Computed values

formula, space group, case, functional, remark, result, experiment
SnGeSi, "Imm2, no. 44", -, PBEsol, -, mean density of states in a window of roughly ±0.2 eV centred on E_F 0.092 states/eV per atom, -
AuCu3-type NdPt3, -, "(1 1 1) facet, slab thickness = 4.7 Å", LDA, doubtful, mean density of states in a window of roughly ±0.2 eV centred on E_F 4.004 states/eV per atom; DOS spin polarization near E_F 78.12 %, -
1T-TiSe2, "P-3m1, no. 164", -, LDA, -, mean density of states in a window of roughly ±0.2 eV centred on E_F 0.324 states/eV per atom; Fermi velocity averaged over the Fermi surface 4.252 10⁵ m/s, -
TiNbO4, "I-4m2, no. 119", "(1 0 0) facet, slab thickness = 3.9 Å", PBEsol, -, mean density of states in a window of roughly ±0.2 eV centred on E_F 0.425 states/eV per atom, -
TiWSi4, "F222, no. 22", "(1 1 0) facet, slab thickness = 6.1 Å", PBEsol, -, mean density of states in a window of roughly ±0.2 eV centred on E_F 0.627 states/eV per atom, -
CoPt, "P2/m, no. 10", "(0 0 1) facet, slab thickness = 19.4 Å", PBEsol, -, mean density of states in a window of roughly ±0.2 eV centred on E_F 1.135 states/eV per atom; DOS spin polarization near E_F -58.46 %; highest spin magnetic moment among all atomic sites 1.925 Bohr magnetons, -
C11b WSi2, -, "(0 0 1) facet, slab thickness = 11.8 Å", PBEsol, -, mean density of states in a window of roughly ±0.2 eV centred on E_F 0.539 states/eV per atom, -
HfTiSi4, Amm2, -, PBEsol, -, mean density of states in a window of roughly ±0.2 eV centred on E_F 0.231 states/eV per atom, -
CeAlSi, I41md, -, PBEsol, -, mean density of states in a window of roughly ±0.2 eV centred on E_F 2.002 states/eV per atom; DOS spin polarization near E_F 70.49 %; highest spin magnetic moment among all atomic sites 0.692 Bohr magnetons, "ordered moment 1.2 μB (single crystal, for Ce, 1.4 K, single-crystal neutron diffraction)"
ThCr2Si2-type BaCo2As2, I4/mmm, -, PBE, -, mean density of states in a window of roughly ±0.2 eV centred on E_F 0.717 states/eV per atom; DOS spin polarization near E_F 28.27 %; highest spin magnetic moment among all atomic sites 0.493 Bohr magnetons, -
AlCu, "P-6m2, no. 187", "(11-20) facet, slab thickness = 4.1 Å", r2SCAN, -, mean density of states in a window of roughly ±0.2 eV centred on E_F 0.430 states/eV per atom, -
MnP-type IrSi, -, "(0 0 1) facet, slab thickness = 12.5 Å", WC, -, mean density of states in a window of roughly ±0.2 eV centred on E_F 0.459 states/eV per atom, -
Sc3Al, -, "film, in (111) orientation,, ca. 10 Å thick, outermost scandium exchanged for magnesium", PBE, -, mean density of states in a window of roughly ±0.2 eV centred on E_F 1.006 states/eV per atom, -
V3CN2, "P-3m1, no. 164", "(10-10) facet, slab thickness = 5.1 Å", PBE, -, mean density of states in a window of roughly ±0.2 eV centred on E_F 0.593 states/eV per atom, -
Pd4S, "P-421c, no. 114", "(1 0 0) facet, slab thickness = 7.6 Å", LDA, -, mean density of states in a window of roughly ±0.2 eV centred on E_F 0.626 states/eV per atom, -
Sb2InP3, "P-6m2, no. 187", "(11-20) facet, slab thickness = 7.0 Å", PBE, -, mean density of states in a window of roughly ±0.2 eV centred on E_F 0.301 states/eV per atom, -